First-principles data

Within DFT (LDA), the BaCuP(11-20) surface [P63/mmc] (t_film = 4.1 Å) is found to have a calculated minimum vertical band gap of 0.829 eV.

SnSi3 [R3m] was studied in DFT (LDA) (remark: doubtful: the gap is so narrow that the bands may be crossed or inverted), where its calculated minimum vertical band gap equals 0.206 eV.

Within DFT (LDA), InScO3 [C2/m] is found to have a calculated minimum vertical band gap of 2.889 eV.

the Sn2GeSeTe2(010) surface [P21/m] (t_film = 6.5 Å) was studied in HSE06@PBE, where its calculated minimum vertical band gap equals 1.139 eV.

Within HSE06@PBE, the NaAgClBr(11-20) surface [R3m] (t_film = 8.1 Å) is found to have a calculated minimum vertical band gap of 3.755 eV.

the ordered In0.5Sc0.5N(11-20) surface [P3m1] (t_film = 7.1 Å) was studied in DFT-HSE06, where its calculated minimum vertical band gap equals 2.507 eV.

the ordered In0.25Ga0.5Al0.25P(010) surface [Cm] (t_film = 7.9 Å) was studied in PBE0@PBE, where its calculated minimum vertical band gap equals 3.079 eV.

the titanium(IV) oxide(10-11) surface [P3121] (t_film = 3.9 Å) was studied in DFT-HSE06, where its calculated minimum vertical band gap equals 4.109 eV. Experimentally, bulk TiO2 (anatase, I41/amd) has a smallest direct gap of 3.98 eV (experiment quoted from earlier work).

Within HSE03, the lanthanum copper oxyselenide(100) surface [P4/nmm] (t_film = 6.0 Å) is found to have a calculated minimum vertical band gap of 1.738 eV. Experimentally, bulk LaCuOSe (P4/nmm) has a band gap of 2.8 eV (powder, diffuse reflectance absorption edge).

Within r2SCAN+D3(BJ), α-platinic oxide [P-3m1] is found to have a calculated minimum vertical band gap of 2.242 eV.

A (110) slab of aluminium antimonide (ca. 9 Å thick, outermost antimony exchanged for arsenic) was studied in PBEsol+D3, where its calculated minimum vertical band gap equals 0.927 eV.

the tetragonal thallium indium selenide(101) surface [I4/mcm] (t_film = 7.8 Å) was studied in HSE06@PBE, where its calculated minimum vertical band gap equals 2.191 eV. As measured, bulk TlInSe2 (TlSe type, I4/mcm) has a smallest direct gap of 1.36 eV (single crystal, forbidden direct transition fit, optical absorption).